First-principles data

- rock salt TmN: DFT (PBE) average volume per atom 14 Å^3/atom [measured: volume = 13.90 Å³/atom (diffraction)]
- Sm2O3 (R-3, No. 148): HSE06 hybrid DFT (remark: 4f levels left out) theoretical electronic band gap 5.3 eV [measured: Sm2O3 (cubic, Ia-3): band gap = 5.0 eV]
- BiTeCl (Amm2, No. 38): r2SCAN+D4 D_calc 5.34 g/cm3, E_hull (compound itself excluded from the hull) 235 meV atom⁻¹
- zinc-blende AlP (F-43m): a fit to the RPA's screening (on r2SCAN's bands) screening wave vector 1.20 Å⁻¹
- CaPt2Cd (I4/mmm): r2SCAN meta-GGA D_calc 12.21 g/cm3, E_hull (compound itself excluded from the hull) 155 meV atom⁻¹, cohesive energy per atom 4.28 eV per atom, D(EF) 0.25 per eV per atom
- BaY2S4 (Cmcm, No. 63): r2SCAN meta-GGA average volume per atom 26 Å^3/atom
- CoRuMoO6 (P4_2nm, No. 102): r2SCAN+rVV10 magnetization M 0.1 μ_B/atom
- Si4H11Cl3 (P1, No. 1): r2SCAN+D4 average volume per atom 16 Å^3/atom
- Ca4YAs3 (I4/mcm, No. 140): DFT (PBE) E_form -1.0 eV per atom
- ZrNi3Be2 (P6/mmm, No. 191): r2SCAN meta-GGA average volume per atom 11 Å^3/atom
- BaCaTh2O6 (Pmc2_1, No. 26): r2SCANh theoretical minimum direct band gap 5.49 eV, theoretical energy gap including spin-orbit interaction 5.07 eV, D_calc 7.22 g/cm3, E_hull (compound itself excluded from the hull) 119 meV atom⁻¹
- Rb3Er(PO4)2 (P-3m1, No. 164): r2SCAN meta-GGA (remark: 4f moments left out) magnetization M 0.0 μ_B/atom
- Ba3FeRuO7 (I4mm, No. 107): r2SCAN meta-GGA E_form -2.3 eV per atom
- Co7Pt (P-3m1, No. 164): r2SCAN meta-GGA magnetization M 1.6 μ_B/atom
- AgCuS (Pnma): r2SCAN meta-GGA magnetization M 0.0 μ_B/atom
- sulphohalite (Na6(SO4)2ClF): HSE06 hybrid DFT E_form -2.0 eV per atom